Computed values

Crystal  Space group  System  experimental value  Method  Calculated energy band gap [eV]
Ge2SSe2Sn2Te  Pm  1 + 1 superlattice  -  DFT-HSE06  0.90
As2GeOSi  Cc  -  -  HSE06@PBE  1.34
AuNaO  Cmme  -  -  AM05  1.69
CdF2  -  isolated sheet, two layers, parallel, F over a deeper F  -  DFT-HSE06  5.48
Bi2SeTe2  -  isolated sheet, two layers, parallel, Te over Se  -  DFT-HSE06  0.81
MoSTe  -  isolated sheet, two layers, parallel, S over Te  -  DFT-HSE06  0.31
MoSeTe  -  isolated sheet  -  DFT-HSE06  1.87
MoSe2  -  isolated sheet  -  DFT (LDA)  1.61
H8Hf2SnZr  R-3m  1 + 1 superlattice  -  r²SCAN+SOC  0.00
MnWSi2  Amm2  -  -  RPBE  0.00
TaS2  -  sheet, two layers, parallel, S over Ta  -  DFT (LDA)  0.00
half-Heusler HfPdSn  F-43m  -  -  HSE06@PBE  0.49
MoSSe3W  P3m1  1 + 1 superlattice  -  HSE03  1.04
AsOsP  P2/m  1 + 1 superlattice  -  DFT (LDA)  0.59
O4TiW  P-421m  2 + 2 superlattice  -  PBE+D3(BJ)-ATM  0.00
chalcopyrite AgAlTe2  -  -  band gap = 2.27 eV (chalcopyrite, 300 K)  DFT (LDA)  1.10
Br2ClCsSn  P4/mmm  -  Br2ClCsSn (alloy, Pm-3m): band gap = 2.1 eV (diffuse reflectance)  HSE06@PBE  1.02
HfO6Pb2Zr  P4mm  2 + 2 superlattice  -  DFT (LDA)  2.13
Ge2S5Sb2  -  isolated sheet, two layers, parallel, S over Sb  -  PBE0@PBE  1.37
Cd2ZnHgS2Se2  Pm  2 + 2 superlattice  -  DFT-HSE06  1.11
PtSeTe  -  isolated sheet, two layers, parallel, Te over Se  -  LDA (VWN)  0.35
HfSSe  -  sheet, two layers, parallel, S over Hf  -  DFT-PBEsol  0.40
In2S3  -  isolated sheet, two layers, turned 180°, S over S  -  HSEsol  1.67
Eu4SSeTe2  P4/mmm  1 + 1 superlattice  -  LDA (VWN)  0.00